First-principles data

r²SCAN+rVV10 gives CsYTe3O8 in R-3 a cohesive energy of 4.60 eV per atom.
revPBE+D3 predicts that hcp Er (remark: 4f moments left out) has a net magnetic moment of 0.0 μB/atom. In the lab, it shows a saturation moment per atom of 9.1 μB (0 K).
B3LYP gives Ba3Ho2P4S16 in Pbcn (remark: 4f levels left out) a calculated least direct gap of 3.87 eV.
r²SCAN+D4 gives MgB4 in Pnma a calculated least direct gap of 0.89 eV.
r²SCANh gives diamond-cubic Ge a Debye temperature of 383 K. Experiment gives it a Debye temperature of 374 K (compiled low-temperature limit).
evGW0 gives Ba2HgS5 in Pnma (on the r2SCAN+rVV10 structure) a calculated least direct gap of 3.50 eV.
revPBE+D3 gives IrSe2 in Pnma a calculated band gap of 0.1 eV. Measurements on it find an optical gap of 1.0 eV (300 K, direct, approximate).
revPBE gives zinc-blende CdSe a bulk modulus of 40 GPa. When CdSe (wurtzite, P63mc) is measured, the bulk modulus is 53.7 GPa.
r²SCANh predicts that pseudo-hollandite TlCr5Se8 has a formation energy of -0.9 eV/atom.
PBE0 predicts that K2PdSe10 in Pbam (on the r2SCAN+rVV10 structure) has a calculated band gap of 2.3 eV.
B3LYP gives Ba2YCu4O8 in Cmmm a formation energy of -1.8 eV/atom.
evGW0 gives Rb(H2SeO3)(HSeO3) in P2_12_12_1 (on the r2SCAN structure) a calculated band gap of 7.5 eV. When Rb(H2SeO3)(HSeO3) (P212121) is measured, the optical gap is 4.84 eV (single crystal, 293 K, optical absorption edge).
PET-MAD (a learned potential that was trained on r²SCAN), at its own relaxed structure and not DFT's gives monoclinic Ga2O3 a volume of 10 Å³/atom. In experiments on Ga2O3 (C2/m), the volume is 10.44 Å³/atom (273 K, diffraction).
HSE06+D3 predicts that rock-salt SrSe has a static dielectric constant of 10. As measured, it has a static permittivity of 8.5.
r²SCAN+rVV10 gives TlAgSe2 in P-31m a calculated band gap of 0.0 eV. In the lab, TlAgSe2 (phase not stated) shows a band gap of 0.72 eV.
DFT-HSE06 predicts that Na2SO3 in P-3 has a volume of 13 Å³/atom. In the lab, it shows a volume of 13.10 Å³/atom (diffraction).